Task: estimate the DFT-PBEsol result for AuPdIn8 [C222] (remark: doubtful: the k-mesh, or the interpolation on it, may be too coarse).
Answer: density of states N(E) averaged over approximately EF ± 0.2 eV 0.435 states/eV per atom

Task: estimate the hybrid DFT (HSE06) result for orthorhombic MgMnF4 [Cmmm].
Answer: calculated band gap Eg 5.15 eV

When MgZnO2 (alloy, P63mc) is measured, the band gap is 4.5 eV (film).
Q: What does DFT (LDA) give for MgZnO2 [R3m] (+2% biaxial strain in the (10-10) plane)?
A: The calculated Eg (direct) is 1.437 eV.

Q: What does DFT (r2SCAN) give for cubic double perovskite Rb2AgSbBr6?
A: The V/N is 34.8 A^3/atom.